Calculated properties

Formula	Symmetry	Case	Theory	Remark	Result	measured
orthorhombic WMo₂Si₆	No. 21	(001) slab, 6.6 Å film	PBE	-	work function 4.27 eV	-
orthorhombic Ti₃CoPt₂GeSi₂	No. 38	-	r2SCAN	doubtful: the average over energy may be far from the value at the Fermi level itself, and can even change the other way	density of states within about 0.4 eV of the Fermi level 0.645 states/eV per atom	-
ZnSe (zinc selenide)	-	-	HSE06@PBE	-	calculated smallest direct gap 2.302 eV	band gap = 2.8 eV (cubic)
monoclinic InGaSe₂	No. 8	sheet, 1 layer	LDA	-	mean electron effective mass 0.15 electron masses	-
GaN (gallium nitride)	-	-	PBE	-	volume 11.7 Å³ per atom	volume = 11.52 Å³/atom (diffraction)
tetragonal ZrCuSiAs	No. 129	-	PBE	-	density of states within about 0.2 eV of the Fermi level 0.176 states/eV per atom	-
α-chromia	-	neutral interstitial Cu, 40-atom cell, Cr-rich	r2SCAN+rVV10	doubtful: it includes the strain energy of another functional's geometry	formation energy 5.09 eV	-
tetragonal zirconia	-	(100) slab, 7.2 Å film	PBE	-	ionization potential 5.99 eV	-